G₀W₀@r2SCAN run on YLF (F4LiY), on the r2SCAN structure finished: calculated band gap Eg = 12.51 eV; vs experiment: band gap = 10.0 eV (scheelite)
r2SCAN+D4 run on K4Ge(P2S6)2 (space group C2/c) finished: calculated band gap Eg = 2.50 eV; vs experiment: K4Ge(P2S6)2 (monoclinic): band gap = 3.0 eV (single crystal)
PBE0 run on delafossite LaCuO2 (space group R-3m) finished: calculated band gap Eg = 4.64 eV
optB86b-vdW run on defect pyrochlore AgO3Sb finished: calculated band gap Eg = 0.19 eV; vs experiment: optical gap = 2.3 eV (at room temperature, by spectroscopic ellipsometry, on a polished pressed pellet)
G₀W₀@PBE run on Ag2CrO4 (space group Pnma), on the r2SCAN structure finished: calculated band gap Eg = 2.36 eV; vs experiment: band gap = 1.75 eV
DD-RSH-CAM with spin-orbit coupling run on CdMoTeO6 (space group P-421m), on the r2SCAN+rVV10 structure finished: calculated band gap Eg = 5.20 eV; vs experiment: band gap = 3.59 eV (tetragonal)
r2SCAN0 run on chernovite (AsO4Y), on the r2SCAN structure finished: calculated band gap Eg = 7.29 eV
DD-r2SCANH with spin-orbit coupling run on Bi2ZnB2O7 (space group Pba2), on the r2SCAN structure finished: calculated band gap Eg = 4.27 eV; vs experiment: Bi2ZnB2O7 (phase not stated): band gap = 3.03 eV